First-principles data

Compound  Space group  System  Method  Remark  Result  measured
silicon(IV) oxide(100) surface  I4_1/amd  5.3 Å thin film  PBE  -  EA 2.99 eV  SiO2 (phase not stated): electron affinity = 0.9 eV
PtS2  P-3m1  sheet, 3 layers  PBE+D3(BJ)  -  computed VBM–CBM gap 0.53 eV  PtS2 (1T layered, P-3m1): band gap = 1.03 eV (few layers, film, 3.8 nm, 77 K, STS)
GaAl3As4  Amm2  neutral Al antisite on the Ga site, relative to the pure elements, supercell of 64 atoms  r2SCAN  -  defect formation energy -0.37 eV  -
LiC6  Cmmm  -  PBE  -  density of states within about 0.4 eV of the Fermi energy 0.167 states/eV per atom  -
WGeSi  -  slab cut parallel to the (010) plane, t_film ≈ 8 Å, surface ∥ parent {001}_tet, Pd replacing the outermost Ge  PBE  -  mean nearest-neighbour (NN) spacing 2.621 Å; height difference Δz between the highest and lowest atoms 7.186 Å; substituent–host NN distance in the slab 2.802 Å  -
Fe3Co4In  Pmmm  -  PBEsol  -  calculated density 9.006 g/cm³; mean nearest-neighbour (NN) spacing 2.430 Å; unit-cell parameter a 2.906 Å; lattice constant b 4.067 Å; cell length c 8.081 Å; average nearest-neighbor distance around Co (CN = 8) 2.495 Å  -
antimony tritelluride  -  two-dimensional crystal  HSE06@PBE  -  IP 5.00 eV  -
CdNiO2  R-3m  neutral O interstitial, 32-atom cell  LDA  doubtful  net spin magnetization integrated over the cell 0.102 Bohr magnetons; max. atomic spin moment ms 1.435 Bohr magnetons  -